Calculated properties

Al1 Ca2 Nb1 O6 in P2_1/c / RPBE / calculated Eg: 3.51 eV
Cd1 Cu1 O6 Se2 in P2_1/c / B3LYP / calculated Eg: 3.88 eV
zinc-blende InAs in F-43m / RPBE / calculated Eg: 0.00 eV [experiment: band gap 0.36 eV (cubic, 300 K)]
cubic Rb2TeI6, at the r2SCAN+rVV10 geometry / r2SCAN0 / calculated Eg: 2.37 eV [experiment: Rb2TeI6 (P4/mnc): optical gap 1.43 eV (optical)]
Tl2S in R3 / r2SCAN+rVV10, corrected for spin-orbit coupling / calculated Eg: 1.04 eV [experiment: band gap 1.12 eV (anti-CdI2-type superstructure, optical absorption)]
natrotantite (Na2Ta4O11), geometry optimized with r2SCAN / B3LYP / calculated Eg: 5.36 eV [experiment: band gap 4.3 eV (powder)]
Bi2Hg3S2Cl8 in C2/m, on the r2SCAN+rVV10 structure / HISS / calculated Eg: 4.51 eV [experiment: band gap 3.26 eV (optical measurement)]
Li2MoO4 in R-3 / rVV10 / calculated Eg: 4.20 eV
TlHgCl3 in Pnma, on the r2SCAN+rVV10 structure / evGW0 / calculated Eg: 4.57 eV [experiment: band gap 2.74 eV (single crystal, 292 K, optical absorption edge)]
As1 Ga1, geometry optimized with r2SCAN / PBEsol-1/2 / calculated Eg: 1.47 eV [experiment: band gap 1.43 eV (zincblende)]
sperrylite (PtAs2) / B3LYP / calculated Eg: 0.61 eV [experiment: band gap 0.5 eV (polycrystal, thermal gap, approximate, sintered sample, resistivity vs temperature)]
B1 LiCl, geometry optimized with r2SCAN / r2SCAN0 / calculated Eg: 9.05 eV [experiment: band gap 9.33 eV]
mullite-type BiMn2O5 / r2SCAN, corrected for spin-orbit coupling / calculated Eg: 1.58 eV [experiment: band gap 1.2 eV (approximate value)]
S3 Ti1 in P2_1/m / r2SCAN+D4 / calculated Eg: 0.49 eV [experiment: band gap 1.07 eV (optical absorption)]
defect chalcopyrite ZnGa2Se4 / r2SCAN+D3 / calculated Eg: 2.11 eV [experiment: band gap 2.2 eV (defect chalcopyrite, 298 K, approximate)]
Ag5 S4 Sb1 in Cmc2_1, geometry optimized with r2SCAN / r2SCANh / calculated Eg: 1.59 eV [experiment: band gap 1.62 eV (stephanite, powder, diffuse reflectance spectroscopy)]
Cs3As in P63cm, on the r2SCAN+rVV10 structure / LC-ωPBE / calculated Eg: 4.70 eV
Mg2 Si1 in Fm-3m / r2SCAN-L / calculated Eg: 0.42 eV [experiment: band gap 0.77 eV (extrapolated to 0 K)]
Al2 Mg3 O12 Si3 in Ia-3d / HSEsol / calculated Eg: 7.14 eV [experiment: band gap 8.7 eV (pyrope, 300 K, normal-incidence specular reflectance)]
Ca2 Ge1 in Pnma, geometry optimized with r2SCAN / QSGW / calculated Eg: 1.03 eV
rock-salt EuTe, at the r2SCAN+rVV10 geometry / TASK / calculated Eg: 0.00 eV [experiment: optical gap 2.0 eV (NaCl structure, 300 K, absorption edge, optical absorption)]
In1 Na1 O6 Te2 in Pbca / optB86b-vdW / calculated Eg: 2.97 eV
Ga1 S9 Sb1 Tb4 in Aea2 / revPBE (remark: 4f levels left out) / calculated Eg: 2.27 eV [experiment: band gap 2.44 eV (orthorhombic)]
F3 In1 in R-3c, geometry optimized with r2SCAN / DD-RSH-CAM with spin-orbit coupling / calculated Eg: 10.40 eV [experiment: band gap 8.2 eV]